With DFT-HSE06, we obtain for lanthanum yttrium oxide (C2) a calculated smallest direct gap of 5.04 eV, a calculated band gap including spin-orbit coupling of 4.85 eV, a D$_{calc}$ of 5.55 g/cc and a signed distance to the hull of all other phases (positive above) of 27 meV atom⁻¹.

Calculations on coesite (silica) with DFT-HSE06 yield a calculated smallest direct gap of 7.99 eV. In experiments on SiO2 (P42/mnm), the optical gap is 8.75 eV (single crystal, 290 K, optical absorption threshold).

With DFT-HSE06, we obtain for Cd$_3$In$_3$As$_2$PSe$_3$ (P3m1) a calculated smallest direct gap of 0.82 eV and a calculated band gap including spin-orbit coupling of 0.69 eV.

With DFT-HSE06, we obtain for NaNbO3 (Fddd) a calculated smallest direct gap of 5.28 eV, a calculated band gap including spin-orbit coupling of 5.15 eV, a D$_{calc}$ of 4.13 g/cc and a signed distance to the hull of all other phases (positive above) of 66 meV atom⁻¹. In experiments on NaNbO3 (Pbcm), the smallest direct gap is 4.45 eV (295 K, spectroscopic ellipsometry). In experiments on NaNbO3 (orthorhombic perovskite, Pbcm), the band gap is 3.45 eV. In experiments on NaNbO3 (orthorhombic, Pbcm), the density is 4.55 g/cm³.